First-principles data

Q: What does PET-MAD-S 1.6 (machine-learned potential) give for monoclinic YSc2InN4 (P2/m)?
A: The heat of formation is -1.57 eV atom⁻¹.

Q: What does PBEsol+U give for orthorhombic TiSi2O6 (C222)?
A: The atomic volume is 15.8 Å^3/atom.

Task: estimate the PBEsol result for cubic PbS (Fm-3m) (at the lattice parameters of PbSe).
Answer: Voigt–Reuss–Hill shear modulus 27.23 GPa, isotropic Young's modulus in the Voigt–Reuss–Hill (VRH) scheme 66.00 GPa, second-order elastic constant C11 91.57 GPa, second-order elastic constant C12 11.46 GPa, second-order elastic constant C44 20.94 GPa and ν_VRH 0.212
Experimentally, unstrained PbS (Fm-3m) has a shear modulus of 34.3 GPa (treated as isotropic solid), a Young's modulus of 70.2 GPa (300 K, from measured sound speeds, ultrasonic pulse-echo), a C12 of 29.8 GPa (300 K) and a C44 of 25 GPa (single crystal). Experimentally, unstrained PbS (galena, Fm-3m) has a Poisson's ratio of 0.28 (isotropic mean value for mineral). Experimentally, unstrained PbS (rock salt, Fm-3m) has a C11 of 127 GPa (300 K).

Task: estimate the LDA result for rhombohedral ordered Ge0.9Si0.1 (R3m) (remark: doubtful: the gap is so narrow that the bands may be inverted).
Answer: harmonic mean of the directional hole effective masses 0.044 m_e

Q: What does HSE06 give for Ag2MnV3O8 (R3m) (remark: not the ground state)?
A: The net magnetic moment μ is 0.57 μB per atom.

Task: estimate the HSE06 result for orthorhombic ordered PbZr0.5Ti0.5O3 (Pmm2) (+0.5% equibiaxial strain in (010)) (remark: doubtful: the step to a band edge, which was taken from another method's bands, may not hold here).
Answer: calculated band gap 3.60 eV

Q: What does rSCAN give for cubic MoZn3 (Pm-3m)?
A: The mean density of states in a window of roughly ±0.2 eV centred on E_F is 0.223 states/eV per atom and the average electron speed at the Fermi level is 5.032 10⁵ m/s.

Q: What does PBEsol give for fcc Al?
A: The mean density of states in a window of roughly ±0.2 eV centred on E_F is 0.384 states/eV per atom and the average electron speed at the Fermi level is 14.90 10⁵ m/s.

Q: What does LDA give for Mo2CoNiSi8 (P2/m) (at 12 GPa)?
A: The mean density of states in a window of roughly ±0.4 eV centred on E_F is 0.306 states/eV per atom.

Task: estimate the PET-OMat-S (machine-learned potential) result for zinc-blende InP (F-43m) (-1% equibiaxial strain in (001)).
Answer: atomic volume 26.2 Å^3/atom
As measured, unstrained InP (F-43m) has a volume of 25.03 Å³/atom (diffraction).

Q: What does r²SCAN give for ScAlN2 (Cm) (+1.5% uniaxial strain along [001])?
A: The atomic volume is 12.2 Å^3/atom.

Task: estimate the HSE06 result for orthorhombic InS (relaxed from the Pnnm structure).
Answer: calculated band gap 1.64 eV
In the lab, it shows a band gap of 2.07 eV (β, orthorhombic, indirect).

Q: What does PBE+D3 give for rhombohedral ordered Ge1.5Si1.5N4 (R3) (uniaxially strained by -3.6% along [0001], zero transverse strain) (remark: doubtful)?
A: The harmonic mean of the directional hole effective masses is 1.306 m_e.

Task: estimate the PBE+D3(BJ) result for orthorhombic CuSn3O4 (Pmm2).
Answer: calculated band gap 0.00 eV

Q: What does PET-OMat-S (machine-learned potential) give for orthorhombic W5Ni (Cmmm) (P = 7.5 GPa)?
A: The atomic volume is 15.0 Å^3/atom.

Task: estimate the PBEsol result for monoclinic In3Ag5O4 (C2/m) (P = 6 GPa).
Answer: a 9.944 Å, unit cell dimension b 6.138 Å, lattice parameter c 7.524 Å, ρ_calc 7.711 g/cm^3, mean nearest-neighbour distance 2.237 Å and shortest O–X distance (X in the first shell) 2.070 Å